Simulation summary

formula  symmetry  system  functional  result  experimental value
chalcopyrite MgSnAs2  I-42d  -  PBEsol, with HSE06's band energies  acoustic-phonon resistivity share ρac/ρ for electrons (nearest 5%) 0.00 %; electron transport relaxation time τe 240 fs; electron mobility μe along the most favorable axis, from full electron–phonon matrix elements 4100 cm² V⁻¹ s⁻¹; n-type Seebeck coefficient magnitude predicted by that model for 10¹⁸ carriers/cm³ 170 μV/K; n-type density-of-states effective mass from HSE06 bands 0.09 m₀; basal-plane electron mobility (tetragonal, trigonal or hexagonal crystal) 4100 cm² V⁻¹ s⁻¹  -
calcite-type AlBO3  R-3c  -  the Bethe-Salpeter equation for an X-ray absorption spectrum (on r2SCAN's bands)  BSE absorption cross-section at the first O K-edge peak 0.98 Mb  -
Te2SeO7  Pmn2_1  -  r2SCAN  formation enthalpy -0.89 eV per atom  -
K2ZrO3  Pnma  -  r2SCAN with the gap of HSE06, with independent particles  extinction coefficient k of the film at 365 nm 0.00; thin-film refractive index (n) at λ = 365 nm 1.81  -
Sc4NiRh  I422  (111) surface  r2SCAN  work function φ 3.33 eV  -
MnSi2O6  P4_2/mnm  -  r2SCAN+U  formation enthalpy -2.59 eV per atom  -
Th5GeSe4  Immm  -  r2SCAN  formation enthalpy -1.60 eV per atom  -
Ba2VN3  Cmce  -  r2SCAN+rVV10  formation enthalpy -1.36 eV per atom  -
Li3Zn2SbO6  C2/m  -  DD-r2SCANH with spin-orbit coupling  calculated E_gap 5.98 eV  -
hexagonal Gd(OH)3  -  -  r2SCAN  net magnetization 0.00 Bohr magnetons per atom  saturation moment per atom 0.9986 μB (powder, in a saturating field, 2 K, SQUID magnetisation)
monoclinic CuO  -  -  r2SCAN+U  max. atomic moment 0.64 μ_B; μ_0M_s 0.00 T  ordered moment 0.65 μB (for Cu)
Nd5AsSe4  Immm  -  r2SCAN  bulk elastic modulus 78 GPa  -
Zr2CS  R-3m  spin-orbit: if heavy  anisotropic Eliashberg theory in r2SCAN  superconducting transition temperature from anisotropic Eliashberg theory in r2SCAN, including any correction for spin-orbit coupling 0.3 K  -
Y9AlGe3S21  R3  -  r2SCAN, for one domain at 0 K  magnitude of the longitudinal piezoelectric coefficient d33 along c 55.1 pC/N  -
NdYCl3  C2/m  -  Boltzmann equation in r2SCAN+rVV10  fractional contribution of intermode tunnelling to κph at T = 300 K from the phonon Boltzmann equation in r2SCAN 2.43 %; highest-to-lowest directional ratio of lattice thermal conductivity κl at 300 K obtained by solving the BTE with r2SCAN force constants 3.52; lowest directional κL at 300 K (r2SCAN, phonon BTE) 1.82 W m⁻¹ K⁻¹; average relative linewidth ⟨Γ/ω⟩ at 300 K from the r2SCAN phonon Boltzmann equation 1.16 %; isotropically averaged lattice contribution to the thermal conductivity at 300 K (vdW-corrected r2SCAN) 3.91 W m⁻¹ K⁻¹  -
RbVO3  Pbcm  -  r2SCAN+rVV10  volume per atom 16.6 Å³/atom  volume 17.18 Å³/atom (diffraction)
CaSb2  C2/m  -  r2SCAN+rVV10  calculated E_gap 0.00 eV  CaSb2 (P21/m): band gap 0 eV (a metal, no gap)
HfGe2O6  C2/c  -  AMSET (on r2SCAN's bands)  electron mobility in the photodiode 46.6 cm² V⁻¹ s⁻¹; photodiode hole mobility μh 2.9 cm² V⁻¹ s⁻¹  -
SrZrSi2O7  P2_1/c  -  r2SCAN+rVV10  static dielectric constant ε0 10.4  -
Sr3Ir(CN)3  P63/m  -  Boltzmann equation in r2SCAN  fractional contribution of intermode tunnelling to κph at T = 300 K from the phonon Boltzmann equation in r2SCAN 9.08 %; highest-to-lowest directional ratio of lattice thermal conductivity κl at 300 K obtained by solving the BTE with r2SCAN force constants 1.99; lowest directional κL at 300 K (r2SCAN, phonon BTE) 1.61 W m⁻¹ K⁻¹; average relative linewidth ⟨Γ/ω⟩ at 300 K from the r2SCAN phonon Boltzmann equation 3.78 %; r2SCAN BTE lattice thermal conductivity at 300 K, averaged over x, y and z 2.14 W m⁻¹ K⁻¹  -
NaGaTe2  I4/mcm  -  HSE06  calculated direct gap Eg^dir 1.10 eV; calculated density 4.98 g/cm^3; E_hull (compound itself excluded from the hull) 9 meV/atom  -
Ge5Te6(010) surface  C2/m  -  r2SCAN+D4  surface energy per unit area 0.27 J/m²  -
SnGeO4(112) surface  I-4  -  r2SCAN+rVV10  surface energy per unit area 0.80 J/m²  -
CaCd2As2(20-21) surface  P-3m1  -  r2SCAN  surface energy per unit area 0.61 J/m²  -